Computed values

* Zr3TiC4 [Pm-3m]: PBE average volume per atom 12 Å^3/atom
* fluorite-type strontium chloride: r2SCAN average volume per atom 28 Å^3/atom [expt.: volume 28.23 Å³/atom (diffraction)]
* cubic barium (Ba) [Im-3m, cubic]: PET-OMAD-S (machine-learned potential) average volume per atom 58 Å^3/atom [expt.: volume 62.50 Å³/atom (5 K, diffraction)]
* rhombohedral lithium bifluoride (LiHF$_{2}$) [R-3m, rhombohedral]: PBEsol average volume per atom 8 Å^3/atom
* purple plague (AuAl$_{2}$), -0.8% biaxial strain in the (110) plane: EAM (force field) average volume per atom 20 Å^3/atom [expt.: unstrained AuAl2 (Fm-3m): volume 18.00 Å³/atom (diffraction)]
* hexagonal NRuZr$_{2}$ [P6$_{3}$/mmc, hexagonal]: PBEsol average volume per atom 15 Å^3/atom
* cubic AuLi$_{3}$ [Fm-3m, cubic]: LDA average volume per atom 14 Å^3/atom [expt.: volume 15.64 Å³/atom (diffraction)]
* alpha-lithium aluminum oxide: LDA average volume per atom 8 Å^3/atom [expt.: LiAlO2 (P41212): volume 10.43 Å³/atom (345 K, diffraction)]
* gold (Au), at 4 GPa: PBE average volume per atom 18 Å^3/atom [expt.: Au (Fm-3m) at ambient pressure: volume 16.88 Å³/atom (293 K, diffraction)]
* hexagonal CSTi$_{2}$ [P6$_{3}$/mmc, hexagonal], at 5 GPa: LDA average volume per atom 12 Å^3/atom [expt.: CSTi2 (P63/mmc) at ambient pressure: volume 12.49 Å³/atom (diffraction)]
* cubic Ag$_{2}$Sn [Fm-3m, cubic]: PBE average volume per atom 23 Å^3/atom
* aluminum arsenide (AlAs), at 1 GPa: PBE average volume per atom 23 Å^3/atom [expt.: AlAs (F-43m) at ambient pressure: volume 22.67 Å³/atom (diffraction)]
* tetragonal Al$_{3}$Ru$_{2}$ [I4/mmm, tetragonal]: PBEsol average volume per atom 13 Å^3/atom
* Cs2AgBiBr6 [Fm-3m], at 3 GPa: PET-OMAD-S (machine-learned potential) average volume per atom 32 Å^3/atom
* rock-salt ZrC [Fm-3m]: revPBE average volume per atom 13 Å^3/atom [expt.: volume 12.98 Å³/atom (298 K, diffraction)]
* trigonal ordered Si$_{0.5}$Ge$_{0.5}$ [P-3m1, trigonal], +1% biaxial strain in the (0001) plane: GFN1-xTB (tight binding) average volume per atom 23 Å^3/atom
* zinc-blende Sn$_{0.5}$Ge$_{0.5}$, -1.6% biaxial strain in the (001) plane: PBE average volume per atom 29 Å^3/atom
* silver (Ag), at 1.5 GPa: AM05 average volume per atom 16 Å^3/atom [expt.: Ag (Fm-3m) at ambient pressure: volume 17.05 Å³/atom (293 K, diffraction)]
* AlB2-type yttrium diboride: LDA average volume per atom 12 Å^3/atom [expt.: volume 12.12 Å³/atom (diffraction)]
* rock-salt lanthanum phosphide: LDA average volume per atom 26 Å^3/atom [expt.: volume 27.18 Å³/atom (diffraction)]
* beta-lithium antimonide, at 3 GPa: PBEsol average volume per atom 16 Å^3/atom [expt.: Li3Sb (Fm-3m) at ambient pressure: volume 17.64 Å³/atom (diffraction)]
* antifluorite sodium selenide, +3% uniaxial strain along [001]: PBEsol average volume per atom 26 Å^3/atom [expt.: unstrained Na2Se (Fm-3m): volume 26.31 Å³/atom (diffraction)]
* CuAu-I Ga$_{0.5}$Al$_{0.5}$As, -3.6% uniaxial strain along [001]: PBE+D3(BJ) average volume per atom 23 Å^3/atom
* δ-Pd2Al3 [P-3m1]: LDA average volume per atom 15 Å^3/atom